DFT results

- rock-salt EuS: BLYP spin moment at the Eu site 6.78 Bohr magnetons
- LaB₄ (P4/mbm, tetragonal): SCAN cell parameter a 7.297 Å, c-axis lattice parameter 4.179 Å; vs experiment: a = 7.324, c = 4.181 Å (UB4 type, powder, 298 K, X-ray diffraction)
- cubic CrN: r²SCAN+D3 aggregate shear modulus 198 GPa, effective isotropic Young modulus Y 478 GPa, isotropic Poisson ratio ν 0.209, elastic constant C11 630 GPa, elastic constant C12 95.9 GPa, elastic constant C13 95.9 GPa; vs experiment: Young's modulus 400 GPa (298 K); CrN (Fm-3m): Poisson's ratio 0.22 (film), C11 540 GPa (film, X-ray diffraction strain analysis of a polycrystalline coating)
- Sr₂InNbO₆ (P2₁/c, monoclinic): r²SCAN0 high-frequency relative permittivity 3.90
- gamma-Si3N4 (Fd-3m): revPBE longitudinal sound speed 12.5 km s⁻¹, shear-wave speed 7.89 km s⁻¹, Debye temperature 1250 K; vs experiment: longitudinal speed of sound 12.55 km/s (cubic spinel (gamma), ceramic, Brillouin scattering), transverse speed of sound 7.84 km/s (cubic spinel (gamma), ceramic, Brillouin scattering); Si3N4 (amorphous): Debye temperature 985 K
- Tl₄Nb₂S₁₁ (P1̄, triclinic): r²SCAN0 calculated smallest direct band-gap energy Eg,dir 2.92 eV
- alpha-AgGaO₂: optB88-vdW cell parameter a 3.021 Å, c-axis lattice parameter 18.748 Å; vs experiment: a = 2.991, c = 18.555 Å (3-layer polytype, powder XRD)
- face-centered cubic Pd: LAK spin moment at the Pd site 0.46 Bohr magnetons
- FeSi-type CrSi: revPBE+D3 cell parameter a 4.513 Å; vs experiment: a = 4.629 Å (B20 (FeSi type), X-ray diffraction)
- UB2 (P6/mmm): DFT-LDA spin moment at the U site 0.00 Bohr magnetons
- hcp Mg: BLYP cell parameter a 3.218 Å, c-axis lattice parameter 5.231 Å; vs experiment: a = 3.209, c = 5.21 Å (298 K)
- ZnTa₂O₆ (P4₂/mnm, tetragonal): PBE+D3 static εr 42.0; vs experiment: ZnTa2O6 (Pbcn): static permittivity 37.6 (ceramic, microwave frequency)